## TaMoIr2Si2 (Pmc21)
DFT (r2SCAN) results
remark: doubtful
volume: 14.5 Å³ per atom

## TiNbO4 (Pmma), v_Ti (q = 0) center, 24-atom supercell, referenced to the pure elements
DFT (r2SCAN) results
formation energy: 3.54 eV

## tiemannite (HgSe), (110)-oriented surface, film thickness 11.1 Å
PBE+D3(BJ) results
remark: doubtful: it includes the strain energy of another functional's geometry
surface energy: 0.32 J/m²

## Ag6SnSb (Pmm2), In_Sn center, 1 out of 4
DFT (PBE) results
density of states within about 0.4 eV of the Fermi level: 0.278 states/eV per atom

## In2Ga4As5Sb (P3m1)
PET-OMat-S (machine-learned potential) results
shear modulus (Hill average): 27.59 GPa
Young's modulus (Hill average): 69.91 GPa
elastic constant C11: 86.33 GPa
elastic constant C12: 29.37 GPa
elastic constant C13: 28.58 GPa
elastic constant C33: 106.3 GPa

## WMoSi4 (Cmmm), (100)-oriented surface, film thickness 6.8 Å
PET-OMAD-S (machine-learned potential) results
surface energy: 2.26 J/m²

## Bi2SO5 (Aem2), Sn_Bi center (8-fold site), 1 out of 8
PBE+D3(BJ) results
lattice constant a: 11.31 Å
lattice constant b: 16.27 Å
lattice constant c: 5.488 Å
mean distance from the doped site to its 8 nearest neighbours: 2.564 Å
change in volume per atom: 0.185 %

## PbGeCTe (R3m), sheet, 1 layer
DFT-LDA results
density of states within about 0.2 eV of the Fermi level: 0.221 states/eV per atom

## PdNi4 (C2/m), (100)-oriented surface, film thickness 3.6 Å
EAM (force field) results
surface energy: 1.90 J/m²

## chalcopyrite CdSnP2
PBE+D3(BJ) results
remark: doubtful: the gap is so narrow that the bands may be inverted
hole mass (harmonic mean over directions): 0.070 m_e

## LiOH (P4/nmm), sheet, 3 layers
r2SCAN+D4 results
electron affinity: 0.60 eV

## Sn2SeS3 (R-3m)
PET-MAD-S 1.6 (machine-learned potential) results
shear modulus (Hill average): 26.59 GPa
Young's modulus (Hill average): 66.64 GPa
energy of mixing from SnS2 and SnSe2 in the Fd-3m structure: 2.974 meV/atom
Poisson's ratio (Hill average): 0.253
longitudinal speed of sound in a polycrystal: 4.147 km/s
transverse speed of sound in a polycrystal: 2.385 km/s

## B2 TiRu (Pm-3m)
DFT (PBE) results
volume: 14.6 Å³ per atom
experiment: volume 14.42 Å³/atom (diffraction)

## Ru3Rh (Pmmn), (010)-oriented surface, film thickness 6.5 Å
DFT (PBE) results
work function: 5.09 eV

## LiAuCuIn (F-43m), In_Au (q = 0) center, 32-atom supercell, referenced to the pure elements
DFT (PBEsol) results
remark: doubtful
formation energy: 0.53 eV

## HfNiSn half-Heusler, Al_Sn center, 1 out of 8
DFT (PBE) results
theoretical widest gap near the Fermi level: 0.397 eV
theoretical gap between filled and empty levels: 0.000 eV
experiment: HfNiSn (half-Heusler, F-43m): band gap 0.22 eV (approximate, undoped)